tetragonal ordered Sn0.5Si0.5O2 (P-421m, No. 113), (1 0 0) slab, 6.7 Å film | r2SCAN+rVV10 | calculated VBM–CBM gap 2.43 eV
orthorhombic HfN3RuTi (Imm2, No. 44) | DFT (PBE) (remark: doubtful: it includes the strain energy of another functional's geometry) | heat of formation -0.98 eV/atom
monoclinic Al2AuCu (P21/m, No. 11), (0 0 1) slab, 12.6 Å film | DFT (PBEsol) | E_vac − E_F 4.64 eV
tetragonal ordered ZnS0.8Te0.2 (I-4m2, No. 119) | AM05 (remark: doubtful: the pseudopotential, basis or grid may have caused an error) | volume per atom 21.8 Å^3/atom
double perovskite Ba2LiO6Re, (1 1 0) slab, 8.6 Å film | MACE-MPA-0+D3(BJ) (machine-learned potential) | specific surface energy 0.94 J/m2
InGaS3 (Cc), (010) surface, 10.0 Å film | HSE06@PBE | calculated VBM–CBM gap 1.46 eV [experimental value: bulk InGaS3 (P61): band gap = 2.73 eV (imaging spectroscopic ellipsometry)]
orthorhombic LaOPZn (Pmmn, No. 59), neutral v_P, under +0.5% of biaxial strain in the (100) plane (on the ordered crystal's own axes), 32-atom cell | r2SCAN meta-GGA | calculated width of the largest electronic gap close to E_F 0.780 eV | calculated gap between the highest occupied and lowest unoccupied levels 0.000 eV [experimental value: undoped LaOPZn (P4/nmm): band gap = 1.5 eV (approximate)]
ReSSe (R3m), sheet, 5 layers | LDA+SOC | E_vac − E_F 4.53 eV
BaPbS2 (P21/c) | PET-OMat-S (machine-learned potential) | volume per atom 31.9 Å^3/atom
NaCl-type lutetium nitride, (0 0 1) slab, 11.9 Å film | HSE06+D3(BJ) | ionization potential (IP) 3.94 eV
tetragonal ordered In0.5Al0.5Sb (P-4m2, No. 115), Ge_Sb, 1 in 16 | DFT (PBEsol) (remark: doubtful) | energy of substitution 0.61 eV
monoclinic C2Hf5N3 (C2/m, No. 12), O_N (site 2 of 2), 1 in 9 | rSCAN | electronic density of states near the Fermi level (within about 0.4 eV) 0.229 states/eV per atom
monoclinic Al4F3N3 (C2, No. 5), (1 0 0) slab, 4.1 Å film | DFT (PBE) | EA 4.01 eV
CuPt-ordered In0.5Ga0.5P, (11-20) slab, 6.0 Å film | DFT-LDA | EA 5.01 eV
orthorhombic Mo2W (Fmmm, No. 69), (0 0 1) slab, 13.3 Å film | DFT (PBEsol) | specific surface energy 3.17 J/m2
monoclinic S4SnTa (P2/m, No. 10), two-dimensional crystal, 1 layer | PBE+D3(BJ) | mean NN distance 2.493 Å | thickness excluding van der Waals radii 2.905 Å | lattice parameter a 3.506 Å | lattice parameter b 6.470 Å
1T-hafnium diselenide (P-3m1, No. 164), two-dimensional crystal, 1 layer | DFT-LDA | calculated minimum direct band gap 1.305 eV [experimental value: bulk HfSe2 (1T, P-3m1): smallest direct gap = 2.02 eV (reflectivity)]
monoclinic GeN4SiSn (Cc, No. 9), neutral Li_i, 28-atom cell, from the pure elements | SevenNet-l3i5+D3(BJ) (machine-learned potential) | formation energy E_f 0.15 eV
TiO2 (P6222), (11-20) surface, 6.7 Å film | DFT (PBEsol) | EA 4.12 eV [experimental value: TiO2 (phase not stated): electron affinity = 4.2 eV (approximate, solar cell photoanode)]
trigonal AlGa2PSb2 (P3m1, No. 156) | PET-OMAD-S (machine-learned potential) | heat of formation -0.15 eV/atom
Ta2Nb3WC6 (C2/m) | PET-OMAD-S (machine-learned potential) | bulk modulus K 295 GPa
monoclinic ordered In0.75Al0.25P0.5As0.5 (Cm, No. 8), (0 1 0) slab, 4.1 Å film | PET-OMAD-S (machine-learned potential) | specific surface energy 0.56 J/m2
delafossite AgO2Rh, (11-20) slab, 7.8 Å film | DFT (PBE) | mean NN distance 2.047 Å | separation of the film's two opposite outermost atomic planes 6.086 Å | minimum distance between any two atoms 2.008 Å
hexagonal gallium telluride | rev-vdW-DF2 | lattice parameter a 4.104 Å | cell parameter along the c axis 16.90 Å | mass density 5.319 g/cm3 | mean NN distance 2.572 Å | avg. interlayer spacing 8.449 Å [experimental value: a = 4.06, c = 16.96 Å (GaS type); GaTe (monoclinic, C2/m): density = 5.44 g/cm³]